Calculated properties

Formula, Symmetry, Case, Theory, Remark, Result, measured
CsNa2SbSe4, "I-42m, No. 121", +0.8% strain applied along the [100] axis, mBEEF, -, "hole mass (harmonic mean over directions) 3.587 m_e; energy relative to the unstrained cell -0.080 meV/atom; uniaxial stress, positive in tension 0.254 GPa", -
stannite-type copper zinc germanium selenide, -, -, PET-OMAD-S (machine-learned potential), -, formation energy -0.3 eV per atom, -
Al3Sc2In2N7, I4/mmm, +1.5% biaxial strain in the (001) plane, HSE06 hybrid DFT, -, calculated band gap 1.8 eV, -
ZrTa2Ti3Ge2Si, "Amm2, No. 38", -, MACE-MPA-0 (machine-learned potential), -, shear modulus (Hill average) 93.83 GPa; Young's modulus (Hill average) 237.9 GPa; Poisson's ratio (Hill average) 0.268; longitudinal speed of sound in a polycrystal 5.875 km/s; transverse speed of sound in a polycrystal 3.310 km/s; elastic Debye temperature 429.8 K, -
ZnRhTe, "F-43m, No. 216", -, r2SCAN meta-GGA, -, volume 19 Å³ per atom, -
NbMo2Pt2Al6, Cm, -, r2SCAN meta-GGA, -, volume 15 Å³ per atom, -
SrAlGeH, "P3m1, No. 156", -1% equibiaxial strain in (10-10), r2SCAN meta-GGA, -, lattice constant c 4.940 Å; density 4.088 g/cm³; mean distance to the nearest neighbour 2.108 Å; shortest distance from H to its first shell of neighbours 1.725 Å; longest distance from H to its first shell of neighbours 1.725 Å; strain normal to the (10-10) plane 0.462 %, "unstrained SrAlGeH (P3m1): c = 4.969 Å (295 K, powder X-ray diffraction)"
bismuth trifluoride, "P6_3/mmc, No. 194", -, PBEsol+D3(BJ), -, calculated smallest direct gap 5.256 eV, -
In2GaSb3, "C2/m, No. 12", -, HSE06 hybrid DFT, doubtful: it includes the strain energy of another functional's geometry, formation energy 0.0 eV per atom, -
FeB-type hafnium monosilicide, -, -, r2SCAN meta-GGA, -, elastic Debye temperature 409.3 K, -
Rh2Ag3, "R-3m, No. 166", at a pressure of 4 GPa, DFT (PBEsol), -, calculated band gap 0.0 eV, -
calcium squarate, "I4_1/amd, No. 141", +0.8% strain applied along the [100] axis, LAK, -, calculated smallest direct gap 4.479 eV, -
Pt2Al3, "P-3m1, No. 164", +2% strain applied along the [11-20] axis, HSE06 hybrid DFT, -, calculated band gap 0.0 eV, -
ilmenite cadmium metastannate, "R-3, No. 148", -1% strain applied along the [11-20] axis, DD-RSH-CAM, -, calculated smallest direct gap 4.100 eV, "unstrained CdSnO3 (ilmenite, R-3): band gap 3.07 eV"
Mg3Y3PtCu2, "P-62m, No. 189", at a pressure of 8 GPa, HSE06 hybrid DFT, -, calculated band gap 0.0 eV, -
IrGa4Al, "I4/mcm, No. 140", -, DFT-LDA, doubtful: the result may owe much to the strain of another method's geometry, density of states within about 0.4 eV of the Fermi level 0.355 states/eV per atom, -